DFT results

formula, symmetry, case, theory, remark, result, experiment
ZrWN₂, "R-3m, No. 166", -, PBE+rVV10L, -, volume 11.0 A^3/atom, -
ordered Ta₀.₅Nb₀.₅C, "P-6m2, No. 187", -, r2SCAN, -, N(E_F) 0.768 states/eV per atom; average Fermi velocity 3.827 10⁵ m/s, -
monoclinic HfMo₂O₈, "C2/c, No. 15", -1% biaxial strain in the (001) plane, PBEsol, -, length of lattice vector a 11.36 Å; b 7.693 Å; cell parameter along the c axis 7.394 Å; mass density 6.000 g/cm3; average nearest-neighbor distance 1.826 Å; distance from oxygen to the closest atom in its first coordination shell 1.693 Å, "HfMo2O8 (C2/c): a = 11.414, b = 7.91, c = 7.439 Å (powder X-ray diffraction, on the paper's own axes)"
ordered BaSe₀.₅S₀.₅, "P4/mmm, No. 123", +3.6% biaxial strain in the (001) plane, r2SCAN, -, strain-induced change in total energy 25.32 meV atom⁻¹; mean in-plane stress σ_∥ (positive = tensile) 2.918 GPa, -
WRu₃O₈, "Pmmm, No. 47", +1% biaxial strain in the (001) plane, LDA, -, density of electronic states g(E) within roughly 0.4 eV on either side of the Fermi level 0.755 states/eV per atom; strain-induced change in total energy 4.299 meV atom⁻¹; mean in-plane stress σ_∥ (positive = tensile) 6.490 GPa, -
TaSiC₂, "P3m1, No. 156", at 6 GPa, LAK, -, density of electronic states g(E) within roughly 0.4 eV on either side of the Fermi level 0.265 states/eV per atom, -
AgCu₂Ga, "F-43m, No. 216", -, MACE-MPA-0 (machine-learned potential), -, formation energy 0.02 eV per atom, -
Mg₂PBr, "P-6m2, No. 187", +4.5% shear strain between [1-100] and [11-20], PBE, doubtful, directionally averaged hole effective mass (harmonic mean) 0.667 m₀, -
ordered Ga₀.₅In₀.₅Sb, "P3m1, No. 156", -, LDA, -, mass density 5.805 g/cm3; average nearest-neighbor distance 2.685 Å; length of lattice vector a 4.412 Å; cell parameter along the c axis 14.53 Å; average distance from the Sb site to its 4 nearest neighbors 2.711 Å, -
ordered Hf₀.₂₅Zr₀.₅Ti₀.₂₅O₂, "Pmm2, No. 25", at 2.5 GPa, PBEsol+U, -, calculated E_g 3.21 eV, -
TlBiS₂, "R-3m, No. 166", -, PBE, without LO-TO splitting, highest Γ-point phonon frequency 232 cm⁻¹, -
TaNbVN₃, "P-6m2, No. 187", P-6m2 order with 0% unlike pairs, PET-OMat-S (machine-learned potential), -, formation energy -1.14 eV per atom, -
monoclinic CoGe, -, +3% biaxial strain in the (001) plane, PET-MAD-S 1.6 (machine-learned potential), -, volume 13.5 A^3/atom, -
B2 AlNi, "Pm-3m, No. 221", +4.5% biaxial strain in the (111) plane, r2SCAN, -, lowest zone-centre optic mode frequency (negative when imaginary) 239.9 cm⁻¹, -
RuCoCu₄Al₆, "P2/m, No. 10", -, PBEsol, -, volume 13.5 A^3/atom, -
SrScB₄C₄, "P4/m, No. 83", -, PBE+SOC, -, calculated E_g 0.00 eV, -
MnRuCo₂Ge₂, "P-3m1, No. 164", -, revPBE, -, calculated E_g 0.00 eV, -
CrSi2, P6422, +1.2% uniaxial strain along [0001], PBEsol, -, average electron effective mass 0.79 m₀, "unstrained CrSi2 (C40, P6222): electron mass = 7 m_e (density-of-states, approximate)"
Ge₂SiN₄, "Pm, No. 6", -1% uniaxial strain along [010], LDA, -, strain-induced change in total energy 1.591 meV atom⁻¹; uniaxial stress σ (positive in tension) -4.312 GPa, -
MgHgSe2, P3m1, -1.5% uniaxial strain along [1-100], GW (G0W0 from PBE), -, calculated E_g (direct) 0.790 eV, -
HfTaNi₆, "P-6m2, No. 187", +1% biaxial strain in the (11-20) plane, MACE-MPA-0 (machine-learned potential), -, volume 12.8 A^3/atom, -
ZnGeN₂, "P2₁/c, No. 14", -, LDA, doubtful: it includes the strain energy of another functional's geometry, formation energy -0.40 eV per atom, -
Mo2PtAg, Pmm2, -3.6% uniaxial strain along [010], LDA, -, density of electronic states g(E) within roughly 0.2 eV on either side of the Fermi level 0.549 states/eV per atom; strain-induced change in total energy 27.00 meV atom⁻¹; uniaxial stress σ (positive in tension) -16.01 GPa, -
NaZnAs, P4/nmm, -, PBE+D3(BJ), -, volume 19.5 A^3/atom, -